First-principles data

Crystal; Space group; System; observed; Theory; Result
Y2TiWO8; C2; gap: HSE06, wavelength: 589, thickness: 500; -; r²SCAN with independent particles and HSE06's gap; "polarization anisotropy of the absorption onset 0.05 eV; abs. coeff. (589 nm) 0.00 per μm; theoretical maximum solar cell efficiency for a film 500 nm thick 0.0 %; independent-particle electronic dielectric constant 4.49; Abbe number V_d 30.9"
rutile (TiO2); -; no spin; TiO2 (rutile, P42/mnm): density 4.2 g/cm³ (293 K); r2SCAN meta-GGA; density 4.23 g/cm3
KSnSb; No. 186; -; -; r²SCAN+rVV10; E_f -0.4 eV atom⁻¹
RbNa(OH)2; No. 140; -; -; r²SCAN+rVV10; V/N 13 Å³/atom
Fe3Al2Ge(0001) surface; No. 164; -; -; r2SCAN meta-GGA; surface energy σ 1.6 J/m²
Ti2Mn3Ge; P63/mmc; -; -; PBEsol+DMFT at 600 K with a fixed double counting; "minimum of the magnetic-ion character at the VBM and at the CBM (DMFT, 0 if gapless or if the gap is set by a wide band) 0.00 %; average long-lived magnetic moment of the Mn atoms from DMFT 1.08 Bohr magnetons"
Al2SiTe; No. 122; -; -; diffusion Monte Carlo on cohesion (with LDA's fixed nodes, against r²SCAN); ΔE_coh (DMC − DFT) 0.02 eV atom⁻¹
AgMg2GaSe4; No. 121; -; -; HSE06 hybrid DFT; calculated electronic band gap 2.5 eV
beta-SnS; -; -; -; AFQMC on cohesion (against r²SCAN+rVV10); ΔE_coh (AFQMC − DFT) -0.03 eV atom⁻¹
Zn2TeSe; R3m; (11-20) surface; -; r²SCAN+rVV10; valence band maximum below the vacuum level 5.5 eV
Mg3Ag7Hg2(001) surface; No. 12; -; -; r2SCAN meta-GGA; work function φ 4.1 eV
BaRh3Sn2; No. 191; -; -; r2SCAN meta-GGA; E_f -0.6 eV atom⁻¹
BaAgP; No. 194; -; volume 25.76 Å³/atom (diffraction); r2SCAN meta-GGA; V/N 26 Å³/atom
MgCr2O4; Fd-3m; -; density 4.4 g/cm³ (spinel); r2SCAN meta-GGA; "density 4.42 g/cm3; energy relative to the most stable decomposition products -48 meV/atom; cohesive energy per atom 5.50 eV atom⁻¹"
YMo16O44; P1; -; -; r²SCAN+U; E_f -2.0 eV atom⁻¹
Si2Te; Pmmn; -; -; r²SCAN+rVV10; magnetic moment 0.0 μ_B/atom